Simulation summary

crystal; symmetry; case; method; remark; result; observed
orthorhombic Ba2CuO3; No. 71; -0.75% biaxial strain in the (001) plane; r2SCAN; -; "cell length a 3.773 Å; cell length b 4.086 Å; c-axis lattice parameter 13.12 Å; ρ_calc 6.339 g cm⁻³; ⟨dNN⟩ 2.195 Å; shortest O–X distance (X in the first shell) 1.920 Å"; -
monoclinic LaPbO2Cl; No. 11; -; PBEsol; -; harmonic average of the effective mass of holes over crystal directions 1.555 mₑ; -
hexagonal HfSiO4 (hafnium silicate); No. 186; on the lattice of TiSiO4; MACE-MPA-0 (machine-learned potential); without LO-TO splitting; highest-frequency Γ mode without LO–TO splitting 1268 cm-1; unstrained HfSiO4 (I41/amd): highest zone-centre phonon 1022 cm⁻¹ (powder, Raman spectroscopy)
rhombohedral SrCaCuGa; No. 160; -; PBEsol; without LO-TO splitting; highest-frequency Γ mode without LO–TO splitting 197 cm-1; -